ZrClI3 [No. 186] was studied in PET-OMAD-S+D3(BJ) (machine-learned potential), where its mean atomic volume equals 38 Å^3/atom.

Within HSE, Cd2In2O5 [No. 160] is found to have a mean atomic volume of 15 Å^3/atom.

InAl3P2Sb2 [Cmm2] was studied in MACE-MPA-0 (machine-learned potential), where its mean atomic volume equals 26 Å^3/atom.

BaSc4Ga5 [P4/mmm] was studied in BEEF-vdW, where its mean atomic volume equals 21 Å^3/atom.

In3Ga5As8 [R3m] (R3m order with 12% unlike pairs) was studied in GGA-PBEsol, where its mean atomic volume equals 25 Å^3/atom.

Within r²SCAN, MgZnGa2Al2O8 [No. 44] (-1.5% (001) biaxial strain) is found to have a mean atomic volume of 10 Å^3/atom.

SrPd2In [No. 59] was studied in r²SCAN, where its mean atomic volume equals 24 Å^3/atom.

When PdCu (Pm-3m) is measured, the volume is 13.34 Å³/atom (diffraction). B2 PdCu was studied in r²SCAN, where its mean atomic volume equals 13 Å^3/atom.

Within GGA-PBEsol, Co3Cu3Sn2 [No. 47] is found to have a mean atomic volume of 13 Å^3/atom.

Rh4InAl3 [No. 123] (-3% (001) biaxial strain) was studied in GGA-PBEsol, where its mean atomic volume equals 14 Å^3/atom.

Within PET-MAD-S 1.6 (machine-learned potential), Sc2GeO4 [No. 166] is found to have a mean atomic volume of 13 Å^3/atom.

CaZnGa3 [I-4m2] was studied in r²SCAN, where its mean atomic volume equals 19 Å^3/atom.